Q: What does r2SCAN+SOC give for Ta2NbN3 (space group P-62c)?
A: The cell volume per atom is 11.4 Å3/atom.

Q: What does PET-MAD-S 1.6 (machine-learned potential) give for orthorhombic Ge7Sn3 (space group Imm2)?
A: The cell volume per atom is 26.6 Å3/atom.

Task: estimate the PET-OMat-S (machine-learned potential) result for orthorhombic Zn2Cd2S3Te (space group Amm2) (under 4 GPa pressure).
Answer: cell volume per atom 23.7 Å3/atom

Q: What does r2SCAN give for trigonal Al3GaN2P2 (space group P3m1)?
A: The cell volume per atom is 15.3 Å3/atom.

Task: estimate the CHGNet 0.3.0 (machine-learned potential) result for tetragonal HfCo2Si2 (space group I4/mmm) ((100) biaxial strain, ε = -0.75%).
Answer: cell volume per atom 13.3 Å3/atom

Q: What does GFN1-xTB (tight binding) give for trigonal C2GeSi9 (space group P3m1)?
A: The cell volume per atom is 18.7 Å3/atom.

Task: estimate the rev-vdW-DF2 result for tetragonal PdLaAs (space group I41md).
Answer: cell volume per atom 22.6 Å3/atom

Task: estimate the r2SCAN+D3(BJ)-ATM+SOC result for rhombohedral Hf3S3Se2Te (space group R3).
Answer: cell volume per atom 25.2 Å3/atom

Task: estimate the r2SCAN result for Ni2In (space group Fd-3m).
Answer: cell volume per atom 13.6 Å3/atom
Measurements on Ni2In (P63/mmc) find a volume of 13.56 Å³/atom (diffraction).

Task: estimate the PBEsol result for Cd3Sc3As3SeS2 (space group Cm) (remark: doubtful: it relaxed to a cell whose proportions differ from the given one's by over 8%).
Answer: cell volume per atom 26.7 Å3/atom

Q: What does PBEsol give for tetragonal AgTaHf (space group P4/nmm)?
A: The cell volume per atom is 18.4 Å3/atom.

Q: What does PBEsol give for FeSi-type cobalt monosilicide (uniaxial strain ε = +1.5% along [111])?
A: The cell volume per atom is 10.6 Å3/atom.

Task: estimate the r2SCAN result for trigonal AgAs (space group P-3m1).
Answer: cell volume per atom 22.1 Å3/atom

Task: estimate the rMS-RPBEl result for WC-type zirconium monosulfide (space group P-6m2) ((10-10) biaxial strain, ε = +2%).
Answer: cell volume per atom 18.3 Å3/atom
In experiments on unstrained ZrS (P4/nmm), the volume is 19.88 Å³/atom (diffraction).

Q: What does LDA give for Kr (space group Pm-3n) (at 1.5 GPa)?
A: The cell volume per atom is 34.4 Å3/atom.

Task: estimate the PET-OMat-S+D3(BJ) (machine-learned potential) result for GeSiO4 (space group I41md) (+2% uniaxial strain along [110]).
Answer: cell volume per atom 8.8 Å3/atom